Computed values

Within r²SCAN, BiTe (R-3m) is found to have a mass density of 7.78 g/cm^3, a decomposition energy (negative if stable) of 48 meV/atom, an atomisation energy per atom of 2.46 eV atom⁻¹ and a density of states at the Fermi level of 0.37 per eV per atom. Experiment gives BiTe (tsumoite, hexagonal, P-3m1) a density of 8.16 g/cm³.
Within r²SCAN, Ga$_{4}$Mn (Im-3m) is found to have a net spin moment of 0.00 Bohr magnetons per atom.
Within r²SCAN, a (010) slab of As$_{2}$BeGeSi$_{2}$ (Cmc2$_{1}$) is found to have an E$_{surf}$ of 0.51 J m⁻².
Within r2SCAN+rVV10, Na2Ba3HgPo2Te2 (P4/nmm) is found to have a net spin moment of 0.00 Bohr magnetons per atom.
Within r²SCAN, Ni3Ta7O20 (Cmm2) is found to have a mass density of 8.56 g/cm^3, a decomposition energy (negative if stable) of 68 meV/atom, an atomisation energy per atom of 6.89 eV atom⁻¹ and a density of states at the Fermi level of 0.20 per eV per atom.
Within r²SCAN, Ca$_{3}$O$_{12}$PbSn$_{4}$ (Pm) is found to have a net spin moment of 0.00 Bohr magnetons per atom.
BiCaO$_{6}$Sb (P312) was studied in G0W0 from r2SCAN, where its calculated E$_{g}$ (G0W0) equals 3.77 eV.
Ge$_{6}$Pt$_{11}$ (C222) was studied in r²SCAN, where its cell volume per atom equals 17.3 Å³/atom.
NiPt$_{3}$W$_{2}$ (C2/m) was studied in r²SCAN, where its mass density equals 19.14 g/cm^3, its decomposition energy (negative if stable) equals 126 meV/atom, its atomisation energy per atom equals 6.43 eV atom⁻¹ and its density of states at the Fermi level equals 0.72 per eV per atom.
Within r²SCAN, AsGd$_{16}$O$_{40}$Si$_{7}$ (P1) is found to have a calculated energy gap of 1.41 eV.
RbSb (P2$_{1}$2$_{1}$2$_{1}$) was studied in r2SCAN+rVV10, where its mass density equals 4.11 g/cm^3, its decomposition energy (negative if stable) equals -41 meV/atom and its atomisation energy per atom equals 2.38 eV atom⁻¹. When RbSb (P212121) is measured, the density is 4.08 g/cm³ (X-ray).
Mo$_{2}$O$_{11}$V$_{2}$ (P2$_{1}$/m) was studied in r2SCAN+rVV10, where its rigidity modulus equals 46 GPa and its Young's modulus (Y) equals 111 GPa.
Mg$_{3}$Pt$_{2}$Sr (P6/mmm) was studied in r²SCAN, where its mass density equals 7.12 g/cm^3, its decomposition energy (negative if stable) equals 100 meV/atom, its atomisation energy per atom equals 3.72 eV atom⁻¹ and its density of states at the Fermi level equals 0.33 per eV per atom.
A (10-10) slab of CoMnSb$_{2}$ (P-3m1) (slab: large) was studied in RPBE, where its ΔE_H (RPBE) equals -0.38 eV, its ΔE_S (RPBE) equals -0.87 eV and its RPBE adsorption energy difference E$_{ads}$(H) − E$_{ads}$(S) equals 0.50 eV.
Ni$_{2}$O$_{12}$Re$_{2}$RuW (Cmmm) was studied in r²SCAN, where its rigidity modulus equals 97 GPa and its Young's modulus (Y) equals 253 GPa.
Within r2SCAN+rVV10, Cd$_{8}$CuHg$_{2}$MoSe$_{4}$Te$_{8}$ (Cm) is found to have a formation energy of -0.36 eV atom⁻¹.
Within r²SCAN, a (100) slab of B$_{2}$O$_{3}$ (Ia-3) (remark: may be polar) is found to have an E$_{surf}$ of 3.30 J m⁻². In experiments on B2O3 (phase not stated), the mean surface energy is 0.096 J/m² (solid).
Within r²SCAN, HfO$_{6}$V$_{3}$ (R3) is found to have a mass density of 6.58 g/cm^3 and an atomisation energy per atom of 6.63 eV atom⁻¹.
O$_{2}$Sr (Pnma) was studied in r2SCAN+rVV10, where its cell volume per atom equals 14.9 Å³/atom. Measurements on O2Sr (I4/mmm) find a volume of 13.76 Å³/atom (diffraction).
CeNi$_{3}$ (Pm-3m) was studied in r2SCAN+rVV10, where its formation energy equals -0.19 eV atom⁻¹.
Within r²SCAN, O$_{5}$Sb$_{2}$Si (P2$_{1}$/c) is found to have a net spin moment of 0.00 Bohr magnetons per atom.
Within r²SCAN, Cd$_{7}$Pt$_{3}$ (I4/mmm) is found to have a bulk modulus B$_{0}$ of 88 GPa.
A (001) slab of V$_{2}$O$_{5}$·3H$_{2}$O (C2) was studied in r2SCAN+rVV10, where its semilocal IP equals 9.58 eV and its semilocal electron affinity χ = E$_{vac}$ − E$_{C}$ equals 7.16 eV.
Al$_{3}$HO$_{5}$ (Cc) was studied in r²SCAN, where its net spin moment equals 0.00 Bohr magnetons per atom.
Within PBEsol, cubic Hf3N4 (I-43d) is found to have a mass density of 13.35 g/cm^3 and a decomposition energy (negative if stable) of 26 meV/atom. As measured, it has a density of 13.06 g/cm³ (cubic (c-Hf3N4)).
Within r2SCAN+rVV10, As$_{2}$CdK$_{6}$Se (R-3m) is found to have a mass density of 2.56 g/cm^3, a decomposition energy (negative if stable) of 7 meV/atom and an atomisation energy per atom of 2.32 eV atom⁻¹.
Within r²SCAN, LaBe3H9 (C2221) is found to have a net spin moment of 0.00 Bohr magnetons per atom.
Sr2Pt8As (Amm2) was studied in r²SCAN, where its calculated energy gap equals 0.00 eV.
Within r²SCAN, Ba$_{5}$C$_{2}$Hf$_{3}$O$_{10}$ (Pmma) is found to have a formation energy of -3.01 eV atom⁻¹.
Within r²SCAN, N$_{4}$Sr$_{2}$TiZr (P4mm) is found to have a net spin moment of 0.00 Bohr magnetons per atom.
AlGeS (R-3m) was studied in r2SCAN+D4, where its mass density equals 3.29 g/cm^3 and its decomposition energy (negative if stable) equals 66 meV/atom.
Within PBEsol, AgB$_{48}$Hf$_{11}$Mg$_{11}$Ti (P6/mmm) is found to have a net spin moment of 0.00 Bohr magnetons per atom.